Simulation summary

InCa2 (space group P-62m), in the unit cell of Sr2In by PET-OMAD-S (machine-learned potential) → incompressibility 13 GPa
PbNi6Ti (space group P4/mmm) by HSE06 → incompressibility 181 GPa
CO2 (space group Cmce) by r2SCAN+rVV10 → incompressibility 12 GPa; vs lab value: CO2 (Pa-3): bulk modulus = 8 GPa (from measured speeds of sound)
CuPtCo4 (space group P-6) by EAM (force field) → incompressibility 191 GPa
ZnK2Se2 (space group Ibam) by PBEsol → incompressibility 24 GPa
AgIn5 (space group Cmmm) by PET-OMat-S (machine-learned potential) (remark: doubtful: it relaxed to a cell whose proportions differ from the given one's by over 8%) → incompressibility 36 GPa
La2NOCl (space group P3m1) by r2SCAN → incompressibility 71 GPa
LiSrSeF (space group P4/nmm) by PET-MAD-S 1.6 (machine-learned potential) → incompressibility 45 GPa